DFT results

| formula | space group | system | measured | method | remark | result |
|---|---|---|---|---|---|---|
| AuGaO2 | P63/mmc | on the lattice of AuAlO2 | - | PBEsol | doubtful: the gap is so narrow that the bands may be crossed or inverted | theoretical minimum direct energy gap 1.434 eV |
| BaZrTe3 | Pnma | - | - | PBEsol | - | lowest zone-center optical phonon frequency (negative if imaginary) 31.62 cm-1 |
| SnZnO2 | P4mm | - | - | PBE+D3 | doubtful | conduction-band effective mass 0.32 mₑ |
| hexagonal chromium disilicide | - | uniaxially strained by +3% along [0001] | unstrained CrSi2 (P6422): volume 12.02 Å³/atom (diffraction) | SevenNet-0 (machine-learned potential) | - | mean atomic volume 12.0 Å³ per atom |
| Cu₃AgCo₄ | I4/mmm, tetragonal | - | - | optB86b-vdW | doubtful: it includes the strain energy of another functional's geometry | E_f 0.28 eV per atom |
| In₂LuSi | P4/mmm, tetragonal | - | - | revTPSS | doubtful: it includes the strain energy of another functional's geometry | E_f -0.33 eV per atom |
| K2NiF4-type MoSr₂O₄ | - | at p = 3 GPa | - | SevenNet-l3i5 (machine-learned potential) | - | mean atomic volume 14.7 Å³ per atom |
| IrPt2NiSi4 | Pm | - | - | PBE | - | mean atomic volume 14.4 Å³ per atom |
| Mg₄N | Pm-3m, cubic | - | - | PET-OMat-S (machine-learned potential) | - | isotropic shear modulus μ (Hill approximation) 38.47 GPa; E_VRH 94.88 GPa; second-order elastic constant C11 93.10 GPa; second-order elastic constant C12 42.33 GPa; second-order elastic constant C44 50.84 GPa |
| Ga2TeSe | Fmmm | -0.5% biaxial strain in the (001) plane | - | PET-OMAD-S (machine-learned potential) | - | mean atomic volume 24.2 Å³ per atom |
| zirconium(IV) selenide (ZrSe₂) | - | two-dimensional (2D) nanosheet, uniaxially strained by -2.4% along a shortest lattice vector | - | PBE | - | IP 5.44 eV |
| ordered Ge₀.₈₇₅Si₀.₁₂₅ | P3m1, trigonal | -1% biaxial strain parallel to (0001) | - | GFN1-xTB (tight binding) | - | mean atomic volume 23.7 Å³ per atom |
| Si₂GeC | P-4m2, tetragonal | uniaxially strained by -0.8% along [110] | - | PET-OMat-S (machine-learned potential) | - | mean atomic volume 15.3 Å³ per atom |
| ordered Hf₁.₅Zr₁.₅N₂ | C2/m, monoclinic | uniaxially strained by -3% along [001] | - | PET-OMAD-S (machine-learned potential) | - | E_strain 10.91 meV atom⁻¹; stress along the uniaxial loading direction (positive for tension) -8.390 GPa |
| NiPtHf₂Si₄ | Pm, monoclinic | - | - | PBE | doubtful: it includes the strain energy of another functional's geometry | E_f -0.49 eV per atom |
| SnGeSi₄ | P3m1, trigonal | - | - | HSE03 | - | theoretical Eg 0.57 eV |
| VTaC₂ | R-3m, rhombohedral | - | - | PBEsol | - | electronic DOS in a window of about ±0.2 eV centered on the Fermi energy 0.398 states/eV per atom; mean carrier speed at the Fermi energy 5.013 10⁵ m/s; Drude ħω_p (rms average over x, y and z) 5.363 eV; intraband plasma frequency ωp (E ∥ ab) 5.561 eV; unscreened plasma frequency along c 4.942 eV; orientationally averaged ρλ figure of merit 9.373 10⁻¹⁶ Ω m² |
| NbPbAsO₆ | P312, trigonal | - | - | MACE-MPA-0 (machine-learned potential) | - | lowest zone-center optical phonon frequency (negative if imaginary) 57.50 cm-1 |
| hexagonal zinc monosulfide | - | uniaxially strained by +3% along [1-100] | unstrained ZnS (2H, P63mc): band gap 3.91 eV (2 K, gap at Gamma) | HSE06@PBE | - | theoretical minimum direct energy gap 3.080 eV |
| one-dimensional long-period superstructure Cu₃Pd | P4/mmm, tetragonal | - | - | WC | - | electronic DOS in a window of about ±0.4 eV centered on the Fermi energy 0.303 states/eV per atom |
| CdB2ZrO6 | R-3 | +1% biaxial strain in the (0001) plane | - | PBE | - | hole effective mass (harmonic mean over directions) 1.235 mₑ; E_strain 1.638 meV atom⁻¹; mean in-plane stress σ∥ (positive = tensile) 2.524 GPa |
| SnAu₃ | Pm-3m, cubic | - | - | r2SCAN | - | mean atomic volume 19.0 Å³ per atom |
| CuSiP₂ | I-42d, tetragonal | - | - | PET-OMat-S (machine-learned potential) | - | isotropic shear modulus μ (Hill approximation) 14.54 GPa; E_VRH 41.37 GPa; second-order elastic constant C11 100.1 GPa; second-order elastic constant C12 96.26 GPa; second-order elastic constant C13 75.68 GPa; second-order elastic constant C33 110.5 GPa |
| Al₄GaInN₆ | Cm, monoclinic | uniaxially strained by -2.25% along [010] | - | PBEsol | - | mean atomic volume 11.2 Å³ per atom |